First-principles data

La3B2N4 (Immm, orthorhombic) by SevenNet-0 (machine-learned potential) → volume 14 Å³ per atom
K2GeF6 (Fm-3m) by r²SCAN → volume 15 Å³ per atom; vs measured: K2GeF6 (P-3m1): volume 14.13 Å³/atom (diffraction)
ZnZrSc4 (P4/mmm, tetragonal) by GGA-PBEsol → volume 22 Å³ per atom
Mo2As2P (Cm, monoclinic) by PET-OMat-S (machine-learned potential) → volume 17 Å³ per atom
Ni2CuCo3Mn2 (Fmmm, orthorhombic) by PET-OMat-S (machine-learned potential) → volume 11 Å³ per atom
SnInAg (F-43m, cubic) by GGA-PBEsol → volume 24 Å³ per atom
SnZr4Se10 (C2/m, monoclinic) by HSE06+D3 → volume 26 Å³ per atom
GaZn2Rh4Ti (P4/mmm, tetragonal) by GGA-PBEsol → volume 13 Å³ per atom
FeTa5 (P4/mmm, tetragonal) by EAM (force field) → volume 17 Å³ per atom
Ti2PdZn (I4/mmm) by PET-MAD-S 1.6 (machine-learned potential) → volume 15 Å³ per atom
CrSnInF6 (P3, trigonal) by rev-vdW-DF2 → volume 16 Å³ per atom
W3MoZr4Si4 (C2/m, monoclinic) by PET-MAD-S 1.6 (machine-learned potential) → volume 17 Å³ per atom